{"formula": "Nb5Se4", "sg": "I4/m", "case": "As substituting for Nb (12-fold site), 1 in 15", "xc": "r²SCAN", "lattice parameter a [angstrom]": 9.874, "length of lattice vector c [angstrom]": 3.654, "average distance from the impurity site to the 12 nearest atoms [angstrom]": 2.797, "ΔV/V (per-atom volumes) [%]": 4.484}
{"formula": "ZrTiNi2Ge4", "sg": "P4mm", "xc": "r²SCAN", "lattice parameter a [angstrom]": 3.748, "length of lattice vector c [angstrom]": 8.730}
{"formula": "La2Pt3Zn2", "sg": "P21/m", "xc": "GGA-PBEsol", "lattice parameter a [angstrom]": 4.126, "b [angstrom]": 7.364, "length of lattice vector c [angstrom]": 9.614}
{"formula": "TiCu2", "sg": "P6/mmm", "case": "Zr_Ti center, 1 in 9", "xc": "r²SCAN", "lattice parameter a [angstrom]": 4.235, "length of lattice vector c [angstrom]": 2.547, "average distance from the impurity site to the 14 nearest atoms [angstrom]": 2.759, "ΔV/V (per-atom volumes) [%]": 1.786}
{"formula": "CsK2Br3", "sg": "I4/mmm", "xc": "r²SCAN", "lattice parameter a [angstrom]": 4.900, "length of lattice vector c [angstrom]": 20.54, "ρ [g/cm^3]": 3.035, "mean distance to the closest neighbouring atom [angstrom]": 3.324, "mean bond length at the Br site for 6-fold coordination [angstrom]": 3.452}
{"formula": "Li3SbO4", "sg": "P2/c", "lab value": "a = 5.158, b = 6.092, c = 5.14 Å (powder, X-ray Rietveld refinement, on the paper's own axes)", "xc": "GGA-PBEsol", "lattice parameter a [angstrom]": 5.124, "b [angstrom]": 6.088, "length of lattice vector c [angstrom]": 5.125, "conventional unit cell angle β [°]": 108.6}
{"formula": "Sc2HfN2", "sg": "R-3m", "xc": "r²SCAN", "lattice parameter a [angstrom]": 3.215, "length of lattice vector c [angstrom]": 23.75}
{"formula": "Ag2In3Sn2", "sg": "C2/m", "xc": "r²SCAN", "lattice parameter a [angstrom]": 5.629, "b [angstrom]": 3.249, "length of lattice vector c [angstrom]": 18.43, "ρ [g/cm^3]": 7.917, "mean distance to the closest neighbouring atom [angstrom]": 3.063, "conventional unit cell angle β [°]": 96.94}
{"formula": "Zr5Sb4", "sg": "P6_3/mcm", "case": "Bi_Sb center (8-fold site), 1 in 16", "xc": "r²SCAN", "lattice parameter a [angstrom]": 8.834, "length of lattice vector c [angstrom]": 5.963, "average distance from the impurity site to the 8 nearest atoms [angstrom]": 2.951, "ΔV/V (per-atom volumes) [%]": 0.522}
{"formula": "Nb6C3N", "sg": "R3", "case": "P_C center (site 1 of 3), 1 in 12", "xc": "r²SCAN", "lattice parameter a [angstrom]": 5.466, "length of lattice vector c [angstrom]": 15.24, "average distance from the impurity site to the 6 nearest atoms [angstrom]": 2.382, "ΔV/V (per-atom volumes) [%]": 2.183}
{"formula": "SrGaAlS4", "sg": "P4/nbm", "xc": "r²SCAN", "lattice parameter a [angstrom]": 7.486, "length of lattice vector c [angstrom]": 5.947}
{"formula": "NbRu2Al", "sg": "Fm-3m", "case": "Sb_Ru center, 6.25% Sb", "xc": "r²SCAN", "lattice parameter a [angstrom]": 6.198, "average distance from the impurity site to the 8 nearest atoms [angstrom]": 2.782, "ΔV/V (per-atom volumes) [%]": 2.099}
{"formula": "MgCuAs", "sg": "P3m1", "xc": "r²SCAN", "lattice parameter a [angstrom]": 4.142, "length of lattice vector c [angstrom]": 7.446, "ρ [g/cm^3]": 4.886, "mean distance to the closest neighbouring atom [angstrom]": 2.515, "shortest interatomic distance [angstrom]": 2.392}
{"formula": "LiZn2GaSe4", "sg": "I-42m", "xc": "r²SCAN", "lattice parameter a [angstrom]": 5.736, "length of lattice vector c [angstrom]": 11.14}
{"formula": "Sr2SnO4", "sg": "Cmce", "case": "Y_Sr center, 1 in 8", "xc": "r²SCAN", "lattice parameter a [angstrom]": 5.780, "b [angstrom]": 12.54, "length of lattice vector c [angstrom]": 5.833, "average distance from the impurity site to the 8 nearest atoms [angstrom]": 2.598, "ΔV/V (per-atom volumes) [%]": 1.571}
{"formula": "SrCa4Mg", "case": "slab cut parallel to the (110) plane, about 8 Å thick (on the ordered crystal's own axes)", "xc": "GGA-PBEsol", "lattice parameter a [angstrom]": 5.673, "b [angstrom]": 14.57, "mean distance to the closest neighbouring atom [angstrom]": 3.576, "height difference Δz between the highest and lowest atoms [angstrom]": 5.987}
{"formula": "BaSr2GaO4F", "sg": "I4/mcm", "case": "Ge_Ga center, 1 in 4", "xc": "r²SCAN", "lattice parameter a [angstrom]": 6.919, "length of lattice vector c [angstrom]": 11.50, "average distance from the impurity site to the 4 nearest atoms [angstrom]": 1.926, "ΔV/V (per-atom volumes) [%]": 1.052}
{"formula": "Ba2TiSnO6", "sg": "Fm-3m", "xc": "r²SCAN", "lattice parameter a [angstrom]": 8.124}
{"formula": "chalcopyrite AgAlS2", "case": "Lu_Ag center, 1 in 8", "xc": "GGA-PBEsol", "lattice parameter a [angstrom]": 5.674, "length of lattice vector c [angstrom]": 10.46, "average distance from the impurity site to the 4 nearest atoms [angstrom]": 2.572, "ΔV/V (per-atom volumes) [%]": 1.737}
{"formula": "LuH2O2Cl", "sg": "Pnma", "case": "S_O center (site 1 of 2), 1 in 16", "xc": "HSE", "lattice parameter a [angstrom]": 12.96, "b [angstrom]": 3.531, "length of lattice vector c [angstrom]": 6.385, "average distance from the dopant site to its nearest neighbor [angstrom]": 1.346, "ΔV/V (per-atom volumes) [%]": 4.146}
{"formula": "Ga7AlAs8", "sg": "R3", "xc": "r²SCAN", "lattice parameter a [angstrom]": 9.851, "length of lattice vector c [angstrom]": 12.05}
{"formula": "MoNi9Al2", "sg": "P4/mmm", "xc": "r²SCAN", "lattice parameter a [angstrom]": 3.556, "length of lattice vector c [angstrom]": 10.58}
{"formula": "YCuSi", "sg": "P6_3/mmc", "case": "Ge_Si center, 1 in 8", "xc": "r²SCAN", "lattice parameter a [angstrom]": 4.107, "length of lattice vector c [angstrom]": 7.672, "average distance from the impurity site to the 3 nearest atoms [angstrom]": 2.415, "ΔV/V (per-atom volumes) [%]": 0.330}
{"formula": "Ta3WSe8", "case": "free-standing 2D crystal", "xc": "r²SCAN", "lattice parameter a [angstrom]": 3.432, "b [angstrom]": 11.90, "height difference Δz between the highest and lowest atoms [angstrom]": 3.377}
{"formula": "GeP", "sg": "R-3m", "lab value": "GeP (tetragonal high-pressure phase (distorted NaCl), quenched, I4mm): density 4.9 g/cm³ (X-ray density)", "xc": "r2SCAN+D3(BJ)", "lattice parameter a [angstrom]": 3.621, "length of lattice vector c [angstrom]": 22.92, "ρ [g/cm^3]": 3.965, "mean distance to the closest neighbouring atom [angstrom]": 2.336, "average interlayer spacing [angstrom]": 7.641}
{"formula": "HfZrMoN3", "sg": "P6_3mc", "case": "O_N center (next to 3 Hf and 3 Mo), 1 in 24", "xc": "r²SCAN", "lattice parameter a [angstrom]": 3.071, "length of lattice vector c [angstrom]": 16.54, "average distance from the impurity site to the 6 nearest atoms [angstrom]": 2.376, "ΔV/V (per-atom volumes) [%]": 0.824}
{"formula": "InGaZnO4", "sg": "Cmcm", "case": "Mg_In center, 1 in 4", "xc": "r²SCAN", "lattice parameter a [angstrom]": 5.699, "b [angstrom]": 9.020, "length of lattice vector c [angstrom]": 6.373, "average distance from the impurity site to the 6 nearest atoms [angstrom]": 2.124, "ΔV/V (per-atom volumes) [%]": -1.739}
{"formula": "Ga4Al2P3As3", "sg": "P-4m2", "xc": "r²SCAN", "lattice parameter a [angstrom]": 3.937, "length of lattice vector c [angstrom]": 16.67}
{"formula": "YPd9In2", "sg": "P4/mmm", "case": "Cu_Pd center (site 4 of 4), 1 in 18", "xc": "r²SCAN", "lattice parameter a [angstrom]": 4.020, "length of lattice vector c [angstrom]": 12.10, "average distance from the impurity site to the 12 nearest atoms [angstrom]": 2.837, "ΔV/V (per-atom volumes) [%]": -0.621}
{"formula": "BaZrO3", "sg": "I4/mcm", "case": "Ca substituting for Zr, 12.5% Ca", "xc": "r²SCAN", "lattice parameter a [angstrom]": 5.971, "length of lattice vector c [angstrom]": 8.495, "average distance from the impurity site to the 6 nearest atoms [angstrom]": 2.240, "ΔV/V (per-atom volumes) [%]": 1.868}
{"formula": "La2RuPt3As4", "sg": "P-4m2", "xc": "r²SCAN", "lattice parameter a [angstrom]": 4.360, "length of lattice vector c [angstrom]": 10.19}
{"formula": "PtAg3", "sg": "P-6m2", "case": "Pd_Pt center, 1 in 9", "xc": "r²SCAN", "lattice parameter a [angstrom]": 2.832, "length of lattice vector c [angstrom]": 9.537, "average distance from the impurity site to the 12 nearest atoms [angstrom]": 2.856, "ΔV/V (per-atom volumes) [%]": 0.054}